Simulation summary

Within r²SCAN, C-type samarium oxide (remark: without LO-TO splitting) is found to have a highest zone-center phonon of 566 cm⁻¹. In the lab, Sm2O3 (Ia-3) shows a highest zone-centre phonon of 554 cm⁻¹ (powder, Raman). Within r2SCAN+U, monoclinic trirutile CrO6Ta2 (remark: without LO-TO splitting) is found to have a highest zone-center phonon of 863 cm⁻¹. Within r²SCAN, CaGa2Mg2N4 (Cm, #8) (remark: without LO-TO splitting) is found to have a highest zone-center phonon of 750 cm⁻¹. Within r²SCAN, Sr2SnO4 (P42/ncm) (remark: without LO-TO splitting) is found to have a highest zone-center phonon of 761 cm⁻¹. Within r²SCAN, Ag4P2S7 (C2/c, #15) (remark: without LO-TO splitting) is found to have a highest zone-center phonon of 571 cm⁻¹. Within r²SCAN, Pd5Se (C2/m, #12) (remark: has imaginary modes; without LO-TO splitting) is found to have a highest zone-center phonon of 210 cm⁻¹. MgMoO4·H2O (P-1, #2) was studied in r²SCAN (remark: without LO-TO splitting), where its highest zone-center phonon equals 3651 cm⁻¹. Within r²SCAN, CuTaO3F (P-1) (remark: without LO-TO splitting) is found to have a highest zone-center phonon of 956 cm⁻¹. CrO6SeSr (C2, #5) was studied in r²SCAN (remark: without LO-TO splitting), where its highest zone-center phonon equals 722 cm⁻¹. Ba2HfO6Pd (Fm-3m, #225) was studied in r²SCAN (remark: without LO-TO splitting), where its highest zone-center phonon equals 756 cm⁻¹. Within r²SCAN, ordered Sc3.5In1.5N (Cmmm, #65) (remark: without LO-TO splitting) is found to have a highest zone-center phonon of 487 cm⁻¹. BaCu2GeSe4 (P3121, #152) was studied in r2SCAN+rVV10 (remark: without LO-TO splitting), where its highest zone-center phonon equals 277 cm⁻¹. GeInS4Y (P21, #4) was studied in r2SCAN+rVV10 (remark: without LO-TO splitting), where its highest zone-center phonon equals 414 cm⁻¹. BaMnSe3Sr (Pnma, #62) was studied in r2SCAN+rVV10 (remark: without LO-TO splitting), where its highest zone-center phonon equals 250 cm⁻¹. Within r2SCAN+rVV10, Ta2Te (P4/nmm, #129) (remark: without LO-TO splitting) is found to have a highest zone-center phonon of 184 cm⁻¹. Within r²SCAN, aluminum titanate (Cmc21, #36) (remark: without LO-TO splitting) is found to have a highest zone-center phonon of 847 cm⁻¹. AgBa2O6Sb (I4/m, #87) was studied in r²SCAN (remark: without LO-TO splitting), where its highest zone-center phonon equals 679 cm⁻¹. Ba3C3N3Rh (P63/m, #176) was studied in r²SCAN (remark: without LO-TO splitting), where its highest zone-center phonon equals 1781 cm⁻¹. Measurements on Ba3C3N3Rh (P63/m) find a highest zone-centre phonon of 1728 cm⁻¹ (powder, Raman spectroscopy). Within r2SCAN+rVV10, MgSiS3 (P21/m) (remark: without LO-TO splitting) is found to have a highest zone-center phonon of 610 cm⁻¹. Within r2SCAN+rVV10, La2ScSe6Y (P21/c, #14) (remark: without LO-TO splitting) is found to have a highest zone-center phonon of 253 cm⁻¹. Within r²SCAN, Ba2N5NbW (Cmc21, #36) (remark: without LO-TO splitting) is found to have a highest zone-center phonon of 947 cm⁻¹. BaLa2MgO5 (Immm, #71) was studied in r²SCAN (remark: without LO-TO splitting), where its highest zone-center phonon equals 698 cm⁻¹. Within r2SCAN+rVV10, PScSe4 (C2/m, #12) (remark: without LO-TO splitting) is found to have a highest zone-center phonon of 454 cm⁻¹. O9Sr2V3 (P21/c, #14) was studied in r2SCAN+U (remark: without LO-TO splitting), where its highest zone-center phonon equals 977 cm⁻¹. Within r2SCAN+rVV10, I6InRb2Y (R3, #146) (remark: has imaginary modes; without LO-TO splitting) is found to have a highest zone-center phonon of 156 cm⁻¹. Within r²SCAN, Ca3GaP3 (Cmce, #64) (remark: without LO-TO splitting) is found to have a highest zone-center phonon of 353 cm⁻¹. Within r²SCAN, FO10Si3Y3 (P21/c, #14) (remark: without LO-TO splitting) is found to have a highest zone-center phonon of 1053 cm⁻¹. vacancy-ordered double perovskite Cs2I6Pd was studied in r2SCAN+rVV10 (remark: without LO-TO splitting), where its highest zone-center phonon equals 199 cm⁻¹. orthorhombic indium vanadate was studied in r²SCAN (remark: without LO-TO splitting), where its highest zone-center phonon equals 943 cm⁻¹. Experiment gives it a highest zone-centre phonon of 918 cm⁻¹ (Raman). Within r²SCAN, BaCrO6Se (C2, #5) (remark: without LO-TO splitting) is found to have a highest zone-center phonon of 717 cm⁻¹. Within r²SCAN, Au3F12La (R-3c, #167) (remark: without LO-TO splitting) is found to have a highest zone-center phonon of 634 cm⁻¹. Within r²SCAN, antifluorite Mg2Sn (Fm-3m) (remark: without LO-TO splitting) is found to have a highest zone-center phonon of 224 cm⁻¹. Experimentally, Mg2Sn (Fm-3m) has a highest zone-centre phonon of 221 cm⁻¹ (antifluorite, ceramic, 300 K, Raman spectroscopy).